DFT results

- HfTiS3Se in Pm: r2SCAN+D3(BJ) calculated band gap 0.3 eV
- ScGe₂ (001) surface in Cmcm, slab thickness = 7.6 Å: r2SCAN calculated band gap 0.0 eV; vs experimental value: bulk ScGe2 (Cmcm): band gap 0 eV (a metal, no gap)
- Ca₅Ag₄Zn, (101) film, thickness ≈ 7 Å, indexed as {510} in the underlying cubic cell, Li substituted for the outermost Ag: HSE06 calculated band gap 0.0 eV
- BaMoF₆ (112̄0) surface in R3̄m, slab thickness = 7.5 Å: HISS calculated band gap 3.6 eV
- BaPd4B in Pnma, (001) surface, 17.9 Å film: r2SCAN calculated band gap 0.0 eV
- CdAlSbS (112̄0) surface in R3m, slab thickness = 10.6 Å: HSE06 calculated band gap 1.8 eV
- Pt5Zn2Al in Pbam: r2SCAN calculated band gap 0.0 eV
- ordered Hf₀.₄Zr₀.₂Ti₀.₄S₂ in C2/m, sheet, 2 monolayers: SOGGA calculated band gap 0.5 eV